First-principles data

PET-OMat-S (machine-learned potential) gives Sr2RhPt3Si4 (P-4m2) a C44 of 62.42 GPa, a Hill-averaged Poisson ratio of 0.345, a speed of sound (longitudinal, polycrystalline) of 4.339 km/s, a polycrystalline shear wave velocity of 2.108 km/s and an elastic Debye temperature θ_D of 267.3 K.

PBEsol+SOC predicts that Fe3N8 (R-3m) (ferromagnetic alignment) has a largest local spin magnetic moment μ_spin of 1.145 μB and a maximum absolute m_orb over all atomic sites of 0.062 μB.

r²SCAN gives CsTlRuBr6 (P4/nmm) a net spin moment of 0.22 μB per atom.

MACE-MPA-0 (machine-learned potential) predicts that Ni4AgPdSn8 (C2/m) ((001) in-plane biaxial strain of -3%) has a strain energy of 13.55 meV per atom and a mean in-plane normal stress in the tension-positive convention of -3.530 GPa.

In experiments on DyNiSb (F-43m), the volume is 20.92 Å³/atom (diffraction). PBEsol predicts that DyNiSb (F-43m) has a volume of 20.6 Å³ per atom.

PBEsol gives BaMgAg (P4/nmm) a volume of 30.1 Å³ per atom.

PBEsol+SOC predicts that diiron silicide (P-3m1) (ferromagnetically ordered) has a density of states within about 0.4 eV of the Fermi energy of 0.687 states/eV per atom, a largest local spin magnetic moment μ_spin of 2.519 μB and a maximum absolute m_orb over all atomic sites of 0.044 μB.

LAK gives Y2Ga2Se (R-3m) (remark: doubtful: it includes the strain energy of another functional's geometry) a formation enthalpy of -1.24 eV atom⁻¹.